DFT results

WC predicts that S replacing P (next to 6 Ru and 3 Sc) in ScRuP (P-62m, hexagonal) (16.7% S) has a near-Fermi-level density of states (DOS, window half-width ≈ 0.4 eV) of 0.437 states/eV per atom. rev-vdW-DF2 predicts that a sheet of α-germanium monoselenide (2 layers) has a calculated lowest direct band-gap energy E_dir of 1.035 eV. Experiment gives GeSe (Pnma) a smallest direct gap of 1.52 eV (nanostructure, 4 layers, diffuse reflectance).